First-principles data

Within HSE06@PBE, h-boron nitride (-0.5% biaxial strain in the (0001) plane) is found to have a computed smallest direct gap of 4.882 eV. In the lab, BN (hexagonal layered, P63/mmc) shows a smallest direct gap of 6.36 eV (film, 300 K, photocurrent excitation spectroscopy).

indium phosphide was studied in HSE06@PBE, where its computed smallest direct gap equals 1.322 eV. When it is measured, the band gap is 1.35 eV (sphalerite, at Γ).

Within GW (G0W0@LDA), HfO2 (space group P42/nmc) is found to have a computed smallest direct gap of 6.630 eV. In the lab, HfO2 (monoclinic, P21/c) shows a smallest direct gap of 5.61 eV (powder, 300 K, diffuse reflectance).

Within PBE+D3, ordered CdS0.5Se0.5 (space group P3m1, #156) is found to have a computed smallest direct gap of 0.727 eV.